Ni3SiZn3 (space group R-3m) by r2SCAN+rVV10 -> volume per atom 12.4 Å3/atom
AsBa4P3Zn2 (space group Cm) by HSE06 -> volume per atom 29.2 Å3/atom
Sr2BiSbO6 (space group R-3) by r²SCAN -> volume per atom 14.8 Å3/atom
ZnO2 (zinc dioxide) (space group Pa-3), biaxial ε∥ = +1%, (001) plane by PBEsol -> volume per atom 9.7 Å3/atom
AgGaPdPt (space group P4mm) by PET-OMat-S (machine-learned potential) -> volume per atom 15.7 Å3/atom
NiCu2Al (space group P4/mmm) by SevenNet-l3i5 (machine-learned potential) -> volume per atom 12.0 Å3/atom
Ca2GaLi3 (space group Cm) by HSE06 -> volume per atom 25.2 Å3/atom
zinc-blende boron monophosphide by PBEsol -> volume per atom 11.5 Å3/atom [measured: volume 11.77 Å³/atom (diffraction)]
MgV2O6 (magnesium metavanadate) (space group Amm2) by HSE06 -> volume per atom 14.8 Å3/atom [measured: MgV2O6 (C2/m): volume 11.28 Å³/atom (diffraction)]
N6Zn (space group C2), +2% uniaxial strain parallel to [100] by PBEsol -> volume per atom 14.2 Å3/atom
N3Ti2Zr2 (space group C2/m) by r²SCAN -> volume per atom 12.2 Å3/atom
Cl2I4Rb2Zr (space group C2/m) by PBEsol -> volume per atom 36.7 Å3/atom
PdTe5 (space group P-1) by PET-OMat-S (machine-learned potential) -> volume per atom 29.7 Å3/atom
GdOBr (gadolinium oxide bromide) (space group P4/nmm) by HSE06 -> volume per atom 22.4 Å3/atom
AsSe2Tl (space group R3m) by r²SCAN -> volume per atom 26.0 Å3/atom [measured: AsSe2Tl (P21/c): volume 27.29 Å³/atom (293 K, diffraction)]
brannerite-type copper(II) metavanadate (space group C2/m) by PBEsol (remark: doubtful: the cells may differ in a second way, such as a distortion that only some of them made, so their differences needn't come from the stated change) -> volume per atom 10.8 Å3/atom
Ba2MgCu (space group R3m) by HSE06 -> volume per atom 43.2 Å3/atom
AlAs5GaIn2Sb (space group Cm), +4.5% uniaxial strain parallel to [001] by r²SCAN -> volume per atom 27.1 Å3/atom
Be2HgTe4Zn (space group Pmm2) by B1WC -> volume per atom 26.1 Å3/atom
indium(II) telluride-II by MACE-MPA-0 (machine-learned potential) -> volume per atom 31.2 Å3/atom [measured: volume 29.22 Å³/atom (diffraction)]
C2CsCu (space group P42/mmc), +1.5% uniaxial strain parallel to [110] by PBEsol -> volume per atom 27.2 Å3/atom
AgBiCu (space group C2/m) by PBEsol -> volume per atom 20.2 Å3/atom
NaLaS2 (sodium lanthanum disulfide) (space group R-3m) by mBEEF -> volume per atom 25.3 Å3/atom
LiAg2Si (space group Fm-3m) by r²SCAN -> volume per atom 15.1 Å3/atom